Simulation summary

Calculations on Y2ScAlN4 (I4/mmm) with SevenNet-l3i5 (machine-learned potential) yield a cell volume per atom of 12.8 Å³/atom.
Calculations on Ir2Ni6TiSi3 (Pm) with DFT (r2SCAN) yield a cell volume per atom of 11.8 Å³/atom.
Calculations on ordered Ga0.5Al0.5P (P3m1) with PBE+D2 yield a cell volume per atom of 20.0 Å³/atom.
Calculations on ordered CdSe0.5Te0.5 (R3m) with r2SCAN+rVV10 yield a cell volume per atom of 31.4 Å³/atom.
Calculations on ordered In0.125Al0.875P (R3m) with PBE+D3 yield a cell volume per atom of 21.4 Å³/atom.
When ScN (Fm-3m) is measured, the volume is 11.46 Å³/atom (diffraction). With rSCAN, we obtain for B1 ScN a cell volume per atom of 11.4 Å³/atom.
With DFT (PBE), we obtain for Sr2SnZrO6 (Fm-3m) a cell volume per atom of 14.2 Å³/atom.
In the lab, unstrained LiCl (Fm-3m) shows a volume of 17.00 Å³/atom (diffraction). Calculations on rock-salt LiCl (Fm-3m) (-1% biaxial strain in the (001) plane) with r2SCAN+D3(BJ) yield a cell volume per atom of 15.7 Å³/atom.
Calculations on TaSiC2 (P6_3mc) with DFT (PBE) yield a cell volume per atom of 12.5 Å³/atom.
Calculations on NaZnCO3F (P-6m2) with DFT (LDA) yield a cell volume per atom of 10.7 Å³/atom.
With PBE+D3, we obtain for ordered ZnS0.5Se0.5 (P3m1) (under an applied pressure of 1.5 GPa) a cell volume per atom of 20.6 Å³/atom.
Calculations on Ga3AlP3As (R3m) with DFT (PBEsol) yield a cell volume per atom of 20.8 Å³/atom.